DFT results

Formula & Symmetry & measured & Method & Volume [Å³ per atom] \\
\hline
TiTaWMo intermetallic & Pmmm & - & vdW-DF2 & 17.5 \\
strontium indium niobium oxide (Sr2InNbO6) & Fm-3m & Sr2InNbO6 (P21/c): volume = 13.36 Å³/atom (diffraction) & r2SCAN+D3(BJ)-ATM & 13.6 \\
gold indium antimonide (Au2In3Sb) & P-4m2 & - & HSE06 & 24.6 \\
zinc silicon nitride (ZnSiN2) & R-3m & - & PET-OMat-S (machine-learned potential) & 8.8 \\